DFT results

Within r²SCAN, ZnSn3O4 (Pmm2) (remark: doubtful: it includes the strain energy of another functional's geometry) is found to have a ΔHf of -1.31 eV atom⁻¹.

Within GGA-PBEsol, ZrTaRu (I4mm) is found to have an elastic modulus C13 of 142.2 GPa, an elastic modulus C33 of 270.1 GPa, an elastic modulus C44 of 99.48 GPa, a Drude ħω_p (rms average over x, y and z) of 4.668 eV, a bare in-plane plasma frequency ωp,ab of 5.110 eV and a ħω_p,c of 3.623 eV.

Within r²SCAN, Zn6In2N (Fm-3m) is found to have a ΔHf of 0.20 eV atom⁻¹.

Within r²SCAN, AuIn2 (P4/mmm) (with the lattice vectors of PdIn2) is found to have a ρ(300 K) of 11.6 μΩ cm. Measurements on unstrained AuIn2 (Fm-3m) find a resistivity of 8 μΩ cm (295 K, quoted from Jan et al.).

Within DFT-LDA, CdHg3STe3 (R3m) is found to have a bulk modulus K of 49 GPa.

AuIn2SbTe2 (I-4m2) (on the lattice of AgIn2SbTe2) was studied in r²SCAN, where its average distance from each atom to its closest neighbor equals 2.797 angstrom and its ⟨dNN⟩ (Au site, 4-fold coordination) equals 2.756 angstrom.

Within r²SCAN, TaCr2 (Fd-3m) (+2.25% (111) biaxial strain) is found to have an atomic volume of 13.9 Å³ per atom. When unstrained TaCr2 (P63/mmc) is measured, the volume is 14.11 Å³/atom (diffraction).

Ta4CO (C2/m) (with the lattice vectors of Ta4CN) was studied in r²SCAN, where its average distance from each atom to its closest neighbor equals 2.169 angstrom and its ⟨dNN⟩ (O site, 6-fold coordination) equals 2.226 angstrom.

Rh5Ge3 (Cmmm) (with the lattice vectors of Rh5Sn3) was studied in HISS, where its calculated band gap equals 0.00 eV. In experiments on unstrained Rh5Ge3 (Pbam), the band gap is 0 eV (a metal, no gap).

CdPSeS2 (C2/m) was studied in rVV10 (remark: without LO-TO splitting), where its highest optical phonon frequency at Γ equals 522 1/cm.

Within DFT-LDA, Ba2LuPO6 (Fm-3m) is found to have an electron effective mass m* of 0.48 m0.

MgSbSe2I (C2/m) (-0.8% strain applied along the [100] axis) was studied in GGA-PBEsol, where its lowest ω_opt(Γ) (< 0 if imaginary) equals 40.09 1/cm, its direction-averaged optical dielectric constant equals 9.871 and its orientationally averaged refractive index in the long-wavelength limit equals 3.142.

Li2TaNbO6 (Amm2) (+1% biaxial strain in the (001) plane, other dimensions held) was studied in r²SCAN, where its average distance from each atom to its closest neighbor equals 1.901 angstrom, its smallest first-neighbour distance of tantalum equals 1.787 angstrom and its distance from tantalum to the furthest atom in its first coordination sphere equals 1.981 angstrom.

Within DFT-LDA, B2Cl3I3 (Pm) is found to have a bulk modulus K of 9 GPa.

Within HSE, CdNiC2O6 (R-3) (-2% (0001) biaxial strain) is found to have a lowest ω_opt(Γ) (< 0 if imaginary) of 135.2 1/cm.

Within GGA-PBEsol, LuZrCu2Ga2 (P-6m2) is found to have a density of states within about 0.2 eV of the Fermi energy of 0.672 states/eV per atom, a bare in-plane plasma frequency ωp,ab of 3.336 eV and an ab-plane ρ × λ of 17.07 10⁻¹⁶ Ω m².

Ti2TaSb (P4/mmm) was studied in TM, where its ΔHf equals -0.41 eV atom⁻¹.

Within DFT-LDA, In2BAlAs4 (R3m) is found to have a density of states within about 0.2 eV of the Fermi energy of 0.043 states/eV per atom.

Within HSE, ScNaTe2 (P-3m1) is found to have a calculated smallest valence-to-conduction band gap at the same k-point of 2.127 eV.

Heusler TiNi2Ga was studied in DFT-LDA, where its density of states within about 0.2 eV of the Fermi energy equals 0.812 states/eV per atom and its mean Fermi velocity ⟨vF⟩ equals 2.781 10⁵ m/s.

WRh4Al3 (P4/mmm) was studied in HSE, where its density of states within about 0.2 eV of the Fermi energy equals 0.174 states/eV per atom.

Within HSE, FeBr4 (Cmmm) is found to have a net spin moment of 0.00 μ_B/atom.

MgZnIn4O8 (F-43m) was studied in optPBE-vdW (remark: doubtful: it includes the strain energy of another functional's geometry), where its ΔHf equals -1.87 eV atom⁻¹.

Within GGA-PBEsol, Cu3Ag3Al2 (P-62m) is found to have an elastic modulus C33 of 211.2 GPa, an elastic modulus C44 of 55.00 GPa, a polycrystalline Poisson's ratio ν (Hill average) of 0.305, a longitudinal sound speed in the polycrystalline material of 4.980 km s⁻¹, a transverse sound velocity vt of the polycrystalline aggregate of 2.636 km s⁻¹ and a Debye temperature (elastic) of 361.6 K.

Mg4STe3 (R3m) was studied in PET-OMat-S (machine-learned potential), where its lowest ω_opt(Γ) (< 0 if imaginary) equals 29.58 1/cm.

Within PET-OMat-S (machine-learned potential), Cs2LaBiTe4 (P2/m) is found to have a lowest ω_opt(Γ) (< 0 if imaginary) of 30.55 1/cm.

Within r²SCAN, RbO2Cl (Cmcm) (under biaxial strain of +1% in the (001) plane, other dimensions fixed) is found to have an average distance from each atom to its closest neighbor of 1.923 angstrom, a smallest first-neighbour distance of oxygen of 1.574 angstrom and a distance from oxygen to the furthest atom in its first coordination sphere of 1.574 angstrom.

Within r²SCAN, Pb3CdSTe3 (Amm2) (remark: without LO-TO splitting) is found to have a highest optical phonon frequency at Γ of 196 1/cm.

Ti2NbPt (Fm-3m) was studied in optB86b-vdW, where its atomic volume equals 15.8 Å³ per atom.

Within r²SCAN, InAlPAs (Pmm2) (-2.4% (010) biaxial strain) is found to have a strain energy of 12.98 meV per atom and a mean in-plane normal stress in the tension-positive convention of -3.613 GPa.

Within DFT-LDA, Y6AsPSe4 (C2/m) is found to have a density of states within about 0.4 eV of the Fermi energy of 0.418 states/eV per atom.

Within MACE-MPA-0 (machine-learned potential), aluminium monoxycarbide (R-3m) is found to have a Voigt–Reuss–Hill shear modulus of 82.84 GPa, a Young's modulus (Voigt–Reuss–Hill average) of 215.8 GPa, an elastic modulus C11 of 309.5 GPa, an elastic modulus C12 of 162.0 GPa, an elastic modulus C13 of 84.05 GPa and an elastic modulus C33 of 363.1 GPa.